Simulation summary

Q: What does DFT (LDA) give for As1 Ba1 Mg2 Sb1 (No. 12)?
A: The average electron effective mass is 0.34 m0.

Task: estimate the PET-MAD-S 1.6 (machine-learned potential) result for TaWC (P3m1).
Answer: E_f -0.39 eV per atom

Q: What does PBE0@PBE give for BeCdSSe (P3m1) (-1.5% biaxial strain in the (0001) plane)?
A: The calculated band-gap energy is 2.49 eV.

Q: What does DFT (LDA) give for Al1 Mo1 Ti1 W1 (No. 216)?
A: The average DOS within approximately ±0.2 eV of the Fermi level is 0.998 states/eV per atom and the mean Fermi speed is 2.609 10⁵ m/s.

Q: What does PBEsol+D3(BJ) give for L10 AuCu (P4/mmm)?
A: The volume per atom is 13.7 Å^3/atom.
In experiments on it, the volume is 14.39 Å³/atom (diffraction).

Q: What does DFT (r2SCAN) give for C1 La1 Ru1 (No. 129)?
A: The elastic stiffness constant C33 is 71.08 GPa, the elastic stiffness constant C44 is 11.63 GPa, the directionally averaged bare plasma frequency is 3.343 eV, the ħω_p,ab is 3.421 eV, the intraband plasma frequency ωp (E ∥ c) is 3.180 eV and the directionally averaged resistivity–mean free path product is 14.67 10⁻¹⁶ Ω m².

Task: estimate the SCAN result for Al1 P1 S4 (No. 82).
Answer: volume per atom 22.5 Å^3/atom
When Al1 P1 S4 (P222) is measured, the volume is 23.99 Å³/atom (diffraction).

Task: estimate the DFT-PBEsol result for RbO3Br (R3m) (-1% biaxial strain in the (0001) plane).
Answer: lowest zone-centre optic mode frequency (negative when imaginary) 75.98 cm-1